DFT results

Calculations on LaNiPdGa2 in P4/nmm with r2SCAN meta-GGA yield an atomic volume of 18.3 Å3/atom. Calculations on SnPd₄Mg₂Ca in R-3m with r2SCAN meta-GGA yield a mean Ca Bader volume of 12.1 Å^3, a mean Mg Bader volume of 6.1 Å^3, a mean Pd Bader volume of 24.5 Å^3 and a mean Sn Bader volume of 18.7 Å^3. Calculations on Ni in R-3m with r2SCAN meta-GGA yield an interband contribution to ε2 at 3 eV of 10 and an interband contribution to ε2 at 5 eV of 3.8. Calculations on Heusler Ru2TiSn in Fm-3m with r2SCAN meta-GGA yield a density of states effective mass for electrons of 4.5 m₀, a NC (300 K) of 2.4e+20 cm⁻³, an energy separation to the next conduction band of 0.00 eV, an effective mass (holes) of 0.19 m₀, a hole DOS mass mdh of 0.46 m₀ and a NV (300 K) of 7.9e+18 cm⁻³. Calculations on AuPd₂Mn in P4/mmm with r2SCAN meta-GGA yield a shear modulus of elasticity of 58.9 GPa, a Young's modulus (Y) of 157 GPa, a ν of 0.33, a mass per unit volume of 12.5 g/cm^3, a bulk modulus B of 156 GPa and a universal anisotropy index (5G_V/GR + KV/KR − 6) of 0.97. Calculations on TiP₄O₁₂ in Pbcn with r2SCAN meta-GGA yield a Bader partial charge averaged over Ti sites of 2.47 e, a Bader partial charge averaged over P sites of 3.88 e and a Bader partial charge averaged over O sites of -1.50 e. As measured, Mn2LaSi2 (I4/mmm) has an ordered moment of 2.4 μB (for Mn, 2 K, neutron diffraction). Calculations on Mn₂LaSi₂ in Imma with r2SCAN meta-GGA yield a largest sphere-integrated spin magnetisation of 3.69 μ_B. With r2SCAN meta-GGA, we obtain for ZnCuPtMn in F-43m an interband contribution to ε2 at 3 eV of 13 and an interband contribution to ε2 at 5 eV of 7.8. Calculations on Mn(NH₂SO₃)₂·4H₂O in P2₁/c with HSE06 hybrid DFT yield a calculated energy gap of 5.65 eV. Calculations on ZnAuPd₂Sc₄ in R-3m with r2SCAN meta-GGA yield a number of 3d electrons per scandium atom in filled states of 1.9, a mean energy of the filled scandium 3d states measured from the Fermi level of -2.13 eV, a number of 4d electrons per palladium atom in filled states of 9.3, a mean energy of the filled palladium 4d states measured from the Fermi level of -3.50 eV, a number of 5d electrons per gold atom in filled states of 9.6 and a mean energy of the filled gold 5d states measured from the Fermi level of -5.49 eV. Calculations on AuAgLa₂ in Pmn2₁ with r2SCAN meta-GGA yield an E_form of -0.58 eV/atom. Calculations on Al₂Cu₄HfCa in P-6m2 with r2SCAN meta-GGA yield a R(450 nm) of 48 %, a R(550 nm) of 48 %, a R(633 nm) of 50 % and a R(650 nm) of 50 %. Calculations on Ba₆TlI₅ in C2/m with r²SCAN+rVV10 yield a N(EF) of 0.42 per eV per atom. With r²SCAN+U, we obtain for CaCoO3 in P21/m a ⟨μ_spin(Co)⟩ including induced moments of 1 μ_B. Calculations on C40 NbSi2 in P6422 with r2SCAN meta-GGA yield an interband contribution to ε2 at 0.5 eV of 37, an interband contribution to ε2 at 0.75 eV of 11, an interband contribution to ε2 at 1 eV of 11, an interband contribution to ε2 at 1.25 eV of 13, an interband contribution to ε2 at 1.5 eV of 17 and an interband contribution to ε2 at 2 eV of 17. With r²SCAN+rVV10 shifted to the HSE06 gap, we obtain for Rb4AgI2Br in P2/m a static index of refraction (electronic only) of 1.84, an ε∞ of 3.39, a refractive index at 589 nm of 2.01, a Δn (long-wavelength limit) of 0.034, an optical anisotropy Δn (589 nm) of 0.152 and an optical absorption edge at 1 μm⁻¹ (direct transitions only) of 2.54 eV. Calculations on PbTlLiF₄ in P2₁/m with r2SCAN meta-GGA yield a calculated smallest direct band-gap energy Eg,dir of 4.77 eV and a calculated E_gap with SO coupling of 4.38 eV. Calculations on Y2Pd3GaGe4 in P-4m2 with r2SCAN meta-GGA yield a plasma energy ħω_p of 4.10 eV, an rms Fermi velocity ⟨v_F²⟩^(1/2) of 7.11 ×10⁵ m/s, a ρλ of 21.6 ×10⁻¹⁶ Ω m², a lowest free-carrier plasma energy of 2.26 eV, a maximum plasma frequency of 4.76 eV and a figure of merit ρλ along the optimal transport axis of 16.6 ×10⁻¹⁶ Ω m². Calculations on U₂MgRb₂Te₆ in C2/m with r²SCAN+rVV10 yield a band center ε_5s − E_VBM of occupied Te states of -10.48 eV, a number of 5p electrons per tellurium atom in filled states of 4.6 and a band center ε_5p − E_VBM of occupied Te states of -2.08 eV. Calculations on SnInZr₄N₂ in P-6m2 with r2SCAN meta-GGA yield an E_form of -1.22 eV/atom. With r2SCAN meta-GGA, we obtain for GaCu₂S₃ in Cc an atomic volume of 18.2 Å3/atom. Calculations on Sr2InPuO6 in P21/c with r²SCAN+U yield a calculated smallest direct band-gap energy Eg,dir of 1.85 eV and a calculated E_gap with SO coupling of 1.77 eV. Calculations on ZrLaSb in P4/nmm with r²SCAN+rVV10 yield an interband contribution to ε2 at 3 eV of 12 and an interband contribution to ε2 at 5 eV of 7.9. Calculations on Ag₂Mg₃As₃O₁₂ in C2/c with r2SCAN meta-GGA yield a CBM effective mass of 31.00 m₀.